Calculated properties

We ran HSE06@PBE on ZrCl4 (zirconium chloride) (#13) (uniaxial strain ∥ [100]: +2.4%) and found that its calculated smallest direct gap is 5.185 eV.
We ran LDA on GeC (germanium carbide) (#156) (biaxial ε∥ = -4.5%, (0001) plane) and found that its hole mass (harmonic mean over directions) is 0.519 m_e.
We ran optB88-vdW on Rh2LiAs (#225) (at 12 GPa) and found that its lowest optical phonon at the zone centre (negative if imaginary) is 183.7 cm⁻¹.
When ordered Zr0.5Ti0.5Si (#31) is calculated with LDA, the density of states within about 0.2 eV of the Fermi level is 0.293 states/eV per atom.
When rutile germanium(IV) oxide (#136) (+1.5% strain along the [110] axis, no transverse cell relaxation) is calculated with rigid-ion Morse (force field), the lowest optical phonon at the zone centre (negative if imaginary) is 214.9 cm⁻¹.
When Li2CO3 (dilithium carbonate) (#12) is calculated with PBE, the electron effective mass is 2.01 m_e.
We ran rigid-ion Morse (force field) on tetragonal barium metatitanate (under biaxial strain of +1.6% in the (110) plane, other dimensions fixed) (remark: doubtful) and found that its energy relative to the unstrained cell is 7.875 meV/atom and its mean in-plane stress, positive in tension is 5.889 GPa.
We ran rSCAN on Li2GeMoO6 (#148) (at 8 GPa) and found that its electron effective mass is 1.56 m_e.
When ordered VSe0.5S0.5 (#187) is calculated with r2SCAN+D3(BJ)-ATM, the density of states within about 0.2 eV of the Fermi level is 0.869 states/eV per atom and the mean Fermi velocity is 3.013 10⁵ m/s.
We ran PET-MAD-S 1.6 (machine-learned potential) on Si2CGe (#25) (+4.5% [100]/[001] shear strain) and found that its energy relative to the unstrained cell is 10.40 meV/atom and its shear stress is 4.713 GPa.
When NiCo5Nb2Ti2 (#123) is calculated with SevenNet-0 (machine-learned potential), the volume is 13.3 Å³/atom.
We ran r2SCAN on ordered Na0.8Li0.2F (#139) (biaxial ε∥ = +1%, (001) plane) and found that its energy relative to the unstrained cell is 0.908 meV/atom and its mean in-plane stress, positive in tension is 1.243 GPa.
When Co9Mg5P7 (#174) is calculated with PET-OMat-S (machine-learned potential), the formation energy is -0.58 eV/atom.
When CsNO (Amm2) is calculated with LDA, the formation energy is -0.48 eV/atom.
When spinel tritin tetranitride (#227) is calculated with r2SCAN+D3(BJ)+SOC, the volume is 13.1 Å³/atom.
When CoW15 (#221) is calculated with r2SCAN, the density of states within about 0.4 eV of the Fermi level is 0.500 states/eV per atom, the spin polarisation near the Fermi level is 2.74 % and the largest spin moment on one atom is 1.809 μB.
We ran rev-vdW-DF2 on NbOCl3 (niobium oxide trichloride) (#136) (biaxial ε∥ = -2.4%, (001) plane) and found that its energy relative to the unstrained cell is 3.794 meV/atom and its mean in-plane stress, positive in tension is -0.935 GPa.
We ran HSEsol on BaSrMn2O6 (P63/mmc) (remark: not the ground state) and found that its magnetic moment is 0.60 μB/atom.
When Sn2TiGeO8 (#2) is calculated with MS2 (remark: doubtful: it includes the strain energy of another functional's geometry), the formation energy is -2.08 eV/atom.
When Sn4S7Se (P3m1) is calculated with PET-MAD-S 1.6+D3(BJ) (machine-learned potential), the elastic constant C44 is 10.45 GPa and the Poisson's ratio (Hill average) is 0.262.
We ran r2SCAN on ordered Al1.5Ga0.5O3 (#8) (biaxial ε∥ = -1.5%, (010) plane) and found that its energy relative to the unstrained cell is 6.098 meV/atom and its mean in-plane stress, positive in tension is -6.829 GPa.
When TiN (Fm-3m) (on the lattice of ZrN) is calculated with PW91+SOC, the density of states within about 0.2 eV of the Fermi level is 0.605 states/eV per atom and the mean Fermi velocity is 5.287 10⁵ m/s.
We ran GFN1-xTB (tight binding) on AlGa5P6 (#156) (biaxial ε∥ = -1%, (0001) plane) and found that its volume is 22.0 Å³/atom.
When AlBP2 (#164) (at 1 GPa) is calculated with PBE+D3(BJ), the density of states within about 0.2 eV of the Fermi level is 0.295 states/eV per atom.
When InNiPt2 (#12) is calculated with rSCAN, the density of states within about 0.2 eV of the Fermi level is 0.683 states/eV per atom and the mean Fermi velocity is 4.300 10⁵ m/s.
When Ga2Sc2YN5 (#160) is calculated with PBEsol, the volume is 11.1 Å³/atom.
When rutile TiO2 (P42/mnm) is calculated with PET-OMat-S (machine-learned potential), the lowest optical phonon at the zone centre (negative if imaginary) is -119.1 cm⁻¹.
When pyrite-type HInO2 is calculated with LAK, the volume is 9.7 Å³/atom. Experimentally, HInO2 (Pmn21) has a volume of 9.80 Å³/atom (diffraction).
We ran PBEsol on ZnCd2Te3 (#44) (uniaxial strain ∥ [001]: +1.5%) and found that its lattice constant a is 4.449 Å, its lattice constant b is 13.38 Å, its lattice constant c is 6.459 Å, its density is 5.814 g/cm³, its mean distance to the nearest neighbour is 2.693 Å and its shortest distance from Zn to its first shell of neighbours is 2.630 Å.
When GeTiO4 (#216) (in the GeSiO4 lattice) is calculated with BLYP (remark: doubtful), the hole mass (harmonic mean over directions) is 2.335 m_e.
We ran PBEsol on ordered Ge0.25Si0.75 (#5) (biaxial ε∥ = -4.5%, (001) plane) and found that its lowest optical phonon at the zone centre (negative if imaginary) is 75.28 cm⁻¹.
We ran vdW-DF-C09 on ordered Mg0.25Zn0.75O (#156) (biaxial ε∥ = -0.75%, (10-10) plane) and found that its electron effective mass is 0.20 m_e.